Simulation summary

BaCo2N2 [I4/mcm], (101) facet, 5.0 Å film / vdW-DF2 / vacuum work function 3.61 eV
ScZrN2 [R-3m], (11-20) surface, 4.8 Å film / HSE12s (remark: doubtful: it includes the strain energy of another functional's geometry) / E_surf 3.24 J m-2
Ti3Co2IrRh3Al3 [Imm2] / DFT (PBEsol) / polycrystalline longitudinal sound velocity 6.221 km s⁻¹ / aggregate shear-wave velocity VS 3.260 km s⁻¹ / θD from elastic constants 458.2 K
plutonium oxychloride (PuOCl) [P4/nmm], (100) facet, 7.9 Å film / DFT (PBEsol) (remark: doubtful) / vacuum work function 3.38 eV
LaGaAl3 [I4mm] / DFT (PBEsol) / elastic stiffness coefficient c33 122.1 GPa / elastic stiffness coefficient c44 35.42 GPa / Voigt-Reuss-Hill Poisson ratio ν_VRH 0.308 / polycrystalline longitudinal sound velocity 5.064 km s⁻¹ / aggregate shear-wave velocity VS 2.666 km s⁻¹ / θD from elastic constants 325.6 K
Ti3V2N4 [C2/m], (001) facet, 12.4 Å film / HSE12s (remark: doubtful: it includes the strain energy of another functional's geometry) / E_surf 2.76 J m-2
La2PtN2 [I4/mmm], (110) facet, 10.5 Å film / hybrid DFT (HSE06) / theoretical smallest valence-to-conduction band gap at the same k-point 0.389 eV
Co3Si [Cmcm], (010) surface, 3.7 Å film / DFT (r2SCAN) / vacuum work function 4.52 eV
Ge4Si3C3 [Cm], neutral missing Ge atom (next to 1 C), 30-atom cell / hybrid DFT (HSE06) (remark: doubtful: the moment doesn't fit the electron count, so bands are partly filled on this k-mesh) / theoretical energy separation between the highest filled and lowest empty states 0.000 eV / net μ_spin per cell 1 Bohr magnetons / max. atomic spin moment ms 0.322 Bohr magnetons
Zr5Te4 [I4/m], (001) facet, 7.6 Å film / r2SCAN+SOC (remark: doubtful: it includes the strain energy of another functional's geometry) / E_surf 1.18 J m-2
KBa2TlI6 [R3], Cs-for-Ba substitution (site 1 of 2), 1 in 8 / hybrid DFT (HSE06) / energy of substitution 3.34 eV
CeNiGa [P-62m], neutral missing Ga atom, 27-atom cell, from the pure elements / MACE-MPA-0 (machine-learned potential) / defect formation enthalpy ΔHf 2.11 eV
Mg2RuPt9 [P4/mmm], neutral B interstitial, 24-atom cell, from the pure elements / OFR2 (remark: doubtful: it includes the strain energy of another functional's geometry) / defect formation enthalpy ΔHf 0.07 eV
312 MAX phase Zr3C2Sn, Sc-for-Zr substitution (3-fold site), 1 in 18 / hybrid DFT (HSE06) / density of states within about 0.4 eV of the Fermi energy 0.208 states/eV per atom
ordered Mg0.5Cd0.5S [P-4m2], Cu-for-Mg substitution, 1 in 8 / DSH (remark: doubtful) / theoretical largest energy gap near the Fermi level 3.801 eV
L12 FePd3 [Pm-3m], Ir-for-Fe substitution, 1 in 8 / DFT (PBEsol) (remark: doubtful) / net μ_spin per cell 30.7 Bohr magnetons
MoCo2Ni [I4/mmm], neutral antisite Mo on the Ni sublattice, 32-atom cell, from the pure elements / DFT (PBEsol) (remark: doubtful: the cells may differ in a second way, such as a distortion that only some of them made, so their differences needn't come from the stated change) / defect formation enthalpy ΔHf 0.60 eV
Y2IrRh [Fm-3m], Ni-for-Ir substitution, 1 in 8 / DFT (r2SCAN) / unit-cell parameter a 6.827 Å / average of the 8 shortest interatomic distances from the doping site 2.955 Å / change in cell volume per atom -0.166 %
CsPb2Cl5 [Immm], (100) facet, 4.3 Å film / HSEsol / theoretical band gap 4.54 eV [measured: CsPb2Cl5 (I4/mcm): optical gap 4.27 eV (from a direct Tauc plot, at an unstated temperature, by optical absorption, on a thin single-crystal plate)]
Mg2GeO4 [Fd-3m], Si substituting for O, 1 in 32 / r2SCAN+rVV10 / net μ_spin per cell 2 Bohr magnetons / max. atomic spin moment ms 0.587 Bohr magnetons
In6GaAs7 [R3m] / hybrid DFT (HSE06) / theoretical largest energy gap near the Fermi level 0.348 eV / theoretical energy separation between the highest filled and lowest empty states 0.348 eV
SrIr2As2 [I4/mmm] / PET-OMat-S (machine-learned potential) / GH 23.28 GPa / modulus of elasticity (Hill average) 64.00 GPa / elastic stiffness coefficient c11 168.8 GPa / elastic stiffness coefficient c12 74.56 GPa / elastic stiffness coefficient c13 58.28 GPa / elastic stiffness coefficient c33 90.73 GPa
Ba2SrCl6 [Immm], Sc substituting for Sr, 1 in 4 / DFT (PBEsol) / unit-cell parameter a 5.016 Å / b-axis length 7.092 Å / c lattice constant 14.95 Å / average of the 8 shortest interatomic distances from the doping site 2.860 Å / change in cell volume per atom -1.897 %
VNbW2O10 [P4mm], neutral missing O atom (next to 1 V and 1 W), 28-atom cell / DFT (PBEsol) (remark: doubtful: the moment doesn't fit the electron count, so bands are partly filled on this k-mesh) / density of states within about 0.4 eV of the Fermi energy 0.300 states/eV per atom / spin polarization near EF 8.98 % / net μ_spin per cell 3.438 Bohr magnetons / max. atomic spin moment ms 1.467 Bohr magnetons